Computed values

formula & symmetry & system & theory & remark & highest Γ-point phonon frequency [cm^-1] & experiment \\
\hline
P2Se3 & R-3m & - & PET-OMat-S+D3(BJ) (machine-learned potential) & without LO-TO splitting & 355 & - \\
ordered AlP0.5As0.5 & Cm, no. 8 & - & GFN1-xTB (tight binding) & without LO-TO splitting & 400 & - \\
SnGe3 & P3m1 & - & PET-MAD-S 1.6 (machine-learned potential) & without LO-TO splitting & 273 & - \\
ordered Hf0.5Zr0.5O2 & P-4m2, no. 115 & +3% biaxial (001) strain at constant perpendicular cell length & PBE & without LO-TO splitting & 596 & - \\
LiAsF6 & R-3, no. 148 & applied [11-20]–[1-100] shear of +1.12% & PBEsol & without LO-TO splitting & 665 & unstrained LiAsF6 (R-3): highest zone-centre phonon 712 cm⁻¹ (powder, infrared absorption) \\
CsMgF3 & Pm-3m & on the lattice of RbMgF3 & PBE & without LO-TO splitting & 361 & - \\
ZrSe2 & P-3m1, no. 164 & +2% [1-100] uniaxial strain, lateral dimensions fixed & LDA & without LO-TO splitting & 244 & - \\
wurtzite CdS & - & +2% axial strain in the [11-20] direction & PBEsol & without LO-TO splitting & 296 & CdS (F-43m): highest zone-centre phonon 246 cm⁻¹ (film, 4.1 nm, 100 K, in situ resonant Raman) \\
PbBi2TiO6 & R3 & - & LDA+U & without LO-TO splitting & 610 & - \\
ZnSe & P6_3mc, no. 186 & fixed ZnS cell & SevenNet-l3i5 (machine-learned potential) & without LO-TO splitting & 263 & unstrained ZnSe (zinc blende, F-43m): highest zone-centre phonon 205 cm⁻¹ (powder, 300 K, Raman scattering) \\
TiSiO4 & F-43m, no. 216 & - & PBEsol & without LO-TO splitting & 1073 & - \\
CaMgHf2P4 & P4/mmm & - & r2SCAN & without LO-TO splitting & 415 & - \\
Ag2GeO3 & Cmc2_1, no. 36 & - & MACE-MPA-0 (machine-learned potential) & without LO-TO splitting & 706 & - \\
Ti2SeS & P-6m2 & - & PBEsol & without LO-TO splitting & 336 & - \\
SrCaO2 & P-6m2 & on the lattice of BaCaO2 & PBEsol & without LO-TO splitting & 431 & - \\
CoSe & P6_3/mmc, no. 194 & -3.6% [0001] uniaxial strain, lateral dimensions fixed & PET-OMat-S (machine-learned potential) & without LO-TO splitting & 277 & - \\
cubic perovskite CsCdF3 & Pm-3m, no. 221 & - & PBEsol & without LO-TO splitting & 375 & - \\
In2GaAlO6 & P-6m2, no. 187 & +1% biaxial (0001) strain at constant perpendicular cell length & PBE & without LO-TO splitting & 682 & - \\
PbGeZrTiO6 & Pmm2, no. 25 & - & MACE-MPA-0 (machine-learned potential) & doubtful: it relaxed to a cell whose proportions differ from the given one's by over 8%; without LO-TO splitting & 806 & - \\
Sc4InAl3N8 & C2/m, no. 12 & - & PET-OMat-S (machine-learned potential) & without LO-TO splitting & 677 & - \\
CaMg2As2 & P-3m1 & - & PET-OMat-S+D3(BJ) (machine-learned potential) & without LO-TO splitting & 285 & - \\
Cd2PI & P3m1, no. 156 & -1.6% biaxial strain parallel to (0001) & LDA & without LO-TO splitting & 308 & - \\
AuScCl4 & C2/m, no. 12 & P = 6 GPa & PET-MAD-S 1.6+D3(BJ) (machine-learned potential) & without LO-TO splitting & 351 & - \\
LiIn & Pm-3m, no. 221 & - & LDA & without LO-TO splitting & 313 & - \\
wurtzite InSb & - & -0.5% biaxial strain parallel to (11-20) & MACE-MPA-0 (machine-learned potential) & without LO-TO splitting & 175 & unstrained InSb (zinc blende, F-43m): highest zone-centre phonon 180 cm⁻¹ (Raman spectroscopy) \\
MoS2 & - & sheet, uniaxial strain of +1.5% in the sheet plane, transverse to the shortest primitive vector & WC & without LO-TO splitting & 467 & - \\
B1 GeC & - & +3% biaxial strain parallel to (001) & GFN1-xTB (tight binding) & without LO-TO splitting & 42 & - \\
CdI2 & - & sheet & SCAN & doubtful: the result may have an error that comes from the set-up or the analysis; without LO-TO splitting & 122 & - \\
Zr2OsCo3 & R-3m & - & MACE-MPA-0 (machine-learned potential) & without LO-TO splitting & 269 & - \\
MnCdPI & P3m1 & - & PET-OMat-S (machine-learned potential) & without LO-TO splitting & 224 & - \\
rutile SnO2 & P4_2/mnm, no. 136 & -1.2% biaxial strain parallel to (110) & PET-MAD-S 1.6 (machine-learned potential) & without LO-TO splitting & 786 & unstrained SnO2 (rutile, P42/mnm): highest zone-centre phonon 777 cm⁻¹ (single crystal, B2g mode) \\
ordered GeS0.5Se0.5 & R-3m, no. 166 & - & optB88-vdW & without LO-TO splitting & 189 & - \\